DFT results

crystal; space group; case; method; remark; result; experimental value
orthorhombic In₅As₃SO₂; Pmm2, no. 25; [100] axis strained uniaxially by -0.8%; r2SCAN; -; volume per atom 26.2 Å³/atom; -
WRu3Si4; R3; +0.75% shear strain between [11-20] and [1-100]; PBEsol; without LO-TO splitting; ω_max(Γ) 437 1/cm; -
orthorhombic ordered In₀.₈Al₀.₂P₀.₈Sb₀.₂; Imm2, no. 44; -; r2SCAN; -; heat of formation -0.37 eV per atom; -
monoclinic Sr₅BaS₂Se₄; Cm, no. 8; -; HSE06; -; "crystallographic density Dx 4.321 g cm⁻³; average nearest-neighbor distance 3.093 Å; cell parameter a 22.99 Å; cell length b 4.421 Å; c-axis length 7.663 Å; conventional unit cell angle β 109.5 °"; -
rhombohedral Al₅N₂As₂Sb; R3m, no. 160; fixed Ga₅N₂As₂Sb cell; r2SCAN; -; "average nearest-neighbor distance 2.184 Å; average distance from the Al site to the atoms in its nearest-neighbour shell 2.308 Å"; -
tetragonal NiMgO₂; I4₁/amd, no. 141; -; LDA; not the ground state; net magnetization 0.24 μB/atom; -
tetragonal ordered MgTe₀.₅Se₀.₅; P4/nmm, no. 129; superlattice period 2 + 2; PET-OMAD-S+D3(BJ) (machine-learned potential); -; volume per atom 22.1 Å³/atom; -
Sr2CdP2; Cmc21; -; HSE06; -; volume per atom 27.1 Å³/atom; -
rhombohedral BiOsBa₂O₆; R3̄, no. 148; at 1.5 GPa; r2SCAN; not the ground state; maximum site-projected spin moment 1.623 μ_B; -
trigonal ordered CsSnP₀.₅Sb₀.₅; P3m1, no. 156; -; MACE-MPA-0 (machine-learned potential); -; lowest optical phonon frequency at Γ (imaginary shown as negative) 22.38 1/cm; -
trigonal Mg₂CaSb₂; P3̄m1, no. 164; -; PBEsol; -; heat of formation -0.72 eV per atom; -
tetragonal AuPd₅; P4/mmm, no. 123; -; HSE06; doubtful: it relaxed to a cell whose proportions differ from the given one's by over 8%; calculated E_gap 0.00 eV; -
trigonal Sn₆SiC; P3m1, no. 156; (0001) biaxial strain, ε∥ = +1.5%, ε⊥ = 0; r2SCAN; -; lowest optical phonon frequency at Γ (imaginary shown as negative) 30.18 1/cm; -
tetragonal HgBeS₂; P4̄m2, no. 115; [001] axis strained uniaxially by -2.25%; r2SCAN; -; "energy difference ΔE with respect to the unstrained lattice 2.104 meV/atom; σ (uniaxial, tension positive) -1.471 GPa"; -
tetragonal ordered Cd₀.₅Zn₀.₅Te; P4̄m2, no. 115; -; DD-r²SCANH; -; calculated smallest valence-to-conduction band gap at the same k-point 1.896 eV; -
rhombohedral CrAuS₂; R3̄m, no. 166; biaxially strained by +2% in the (101̄0) plane; HSE06; -; "Γ-point frequency of the computational cell's topmost phonon branch 422.4 1/cm; maximum site-projected spin moment 2.985 μ_B; energy difference ΔE with respect to the unstrained lattice 10.70 meV/atom; mean in-plane stress (negative in compression) 4.305 GPa"; -
rock-salt InTe; -; [111] axis strained uniaxially by -2%; HISS; without LO-TO splitting; ω_max(Γ) 79 1/cm; -
orthorhombic Cu₂GeS₃; Imm2, no. 44; fixed Cu₂GeSe₃ cell; HSE06; doubtful; calculated E_gap 0.24 eV; unstrained Cu2GeS3 (Cc): band gap 1.59 eV (exciton photoluminescence)
rhombohedral ordered Mg₀.₂₅Zn₀.₇₅Se; R3m, no. 160; -; PET-OMat-S (machine-learned potential); -; lowest optical phonon frequency at Γ (imaginary shown as negative) 39.50 1/cm; -
Ga4P2AsSb; P-42m; -; PET-OMAD-S (machine-learned potential); -; "elastic tensor component C44 49.66 GPa; Poisson's ratio from the Hill-averaged bulk and shear moduli 0.255; Vickers hardness predicted by an empirical model 5.841 GPa; longitudinal wave speed cL in a polycrystal 4.889 km s⁻¹; aggregate shear-wave velocity VS 2.804 km s⁻¹; ΘD (elastic) 327.6 K"; -
trigonal HgMnSeTe; P3m1, no. 156; -; PBEsol; not the ground state; lowest optical phonon frequency at Γ (imaginary shown as negative) 18.08 1/cm; -
trigonal Hg₄CdMgTe₆; P3m1, no. 156; (0001) biaxial strain, ε∥ = +1.5%, ε⊥ = 0; PBEsol; -; lowest optical phonon frequency at Γ (imaginary shown as negative) 15.19 1/cm; -
Na2POF5; Imm2; -; HSE06; without LO-TO splitting; ω_max(Γ) 1082 1/cm; -
Zn4SSe2Te; I-42m; -; Stillinger-Weber (force field); without LO-TO splitting; ω_max(Γ) 419 1/cm; -